Simulation summary

GGA-PBE gives cubic perovskite BaZrO3 (at 3 GPa) a volume of 14.9 Å³ per atom. When BaZrO3 (Pm-3m) at ambient pressure is measured, the volume is 14.73 Å³/atom (diffraction).